DFT results

ordered In₀.₅Ga₀.₅Se₀.₅Te₀.₅, two-dimensional (2D) nanosheet by PBEsol -> lattice parameter a 4.008 Å, vertical distance between the top and bottom atoms 5.204 Å
AlInZnS₄ in R3m, no. 160 by PBE -> lattice parameter a 3.953 Å, cell length c 32.50 Å
NiPtCo in P4/nmm, no. 129 by PBEsol -> lattice parameter a 2.630 Å, cell length c 10.49 Å, density ρ 14.31 g/cm³, mean NN distance 2.491 Å, minimum nearest-neighbour distance 2.421 Å
rhombohedral BaTiO3 in R3m, V substituting for Ti, under -3% of biaxial strain in the (0001) plane, 1 in 7 by PBEsol -> lattice parameter a 5.488 Å, cell length c 6.950 Å, avg. dopant–NN distance (6 neighbors) 1.923 Å, per-atom volume change ΔV/V_0 -0.799 %
trirutile magnesium tantalate, Ti replacing Ta (TiTa), 1 out of 8 by PBEsol -> lattice parameter a 4.718 Å, cell length c 9.161 Å, avg. dopant–NN distance (6 neighbors) 1.966 Å, per-atom volume change ΔV/V_0 -0.634 %
ordered W₀.₇₅Mo₀.₂₅B₂ in P3m1, no. 156 by PBE -> lattice parameter a 3.019 Å, cell length c 14.05 Å
WC-type tungsten mononitride, C replacing N (CN), 1 out of 18 by r2SCAN -> lattice parameter a 2.867 Å, cell length c 2.883 Å, avg. dopant–NN distance (6 neighbors) 2.179 Å, per-atom volume change ΔV/V_0 0.081 %
BaZrO₃ (BZO) in Cmmm, no. 65, In replacing Zr (InZr), 16.7% In-doped, under +0.8% (110) epitaxial strain by PBE -> lattice parameter a 5.979 Å, lattice parameter b 6.027 Å, cell length c 4.262 Å, avg. dopant–NN distance (6 neighbors) 2.187 Å, per-atom volume change ΔV/V_0 0.530 %
orthorhombic iron diselenide by r2SCAN -> lattice parameter a 4.782 Å, lattice parameter b 5.759 Å, cell length c 3.583 Å; vs experimental value: a = 4.783, b = 5.777, c = 3.579 Å (50 K, diffraction, on the paper's own axes)
Ti₄CN₃ in Pm3̄m, no. 221, Nb replacing Ti (NbTi) (next to 6 N), doped with 6.25% niobium by PBEsol -> lattice parameter a 4.238 Å, avg. dopant–NN distance (6 neighbors) 2.158 Å, per-atom volume change ΔV/V_0 0.823 %
ReWSe₄ in Cm, no. 8 by PBE+D3(BJ) -> lattice parameter a 13.00 Å, lattice parameter b 3.239 Å, cell length c 5.694 Å, density ρ 9.618 g/cm³, mean NN distance 2.516 Å, angle between the a and c axes of the conventional cell 98.94 °
PbSiC2 in P3m1, Ga substituting for Pb (site 2 of 4), 8.33% Ga by PBE -> lattice parameter a 3.390 Å, cell length c 22.66 Å, avg. dopant–NN distance (4 neighbors) 2.035 Å, per-atom volume change ΔV/V_0 -1.990 %
211 MAX phase Nb₂CAl by r2SCAN -> lattice parameter a 3.103 Å, cell length c 13.95 Å; vs experimental value: a = 3.1, c = 13.8 Å (MAX phase)
rock-salt lanthanum arsenide by PBEsol -> lattice parameter a 6.110 Å, density ρ 6.226 g/cm³, mean NN distance 3.055 Å, minimum nearest-neighbour distance 3.055 Å; vs experimental value: a = 6.14 Å (rock salt)
w-boron nitride by PBEsol -> lattice parameter a 2.542 Å, cell length c 4.205 Å, density ρ 3.501 g/cm³, mean NN distance 1.560 Å, average distance between N and its 4 nearest neighbours 1.564 Å; vs experimental value: a = 2.55, c = 4.215 Å (wurtzite (B4), X-ray powder diffraction), density 3.49 g/cm³ (wurtzite, calculated from X-ray data)
ordered In₀.₅Ga₀.₅P in P3m1, no. 156 by r2SCAN -> lattice parameter a 4.001 Å, cell length c 6.621 Å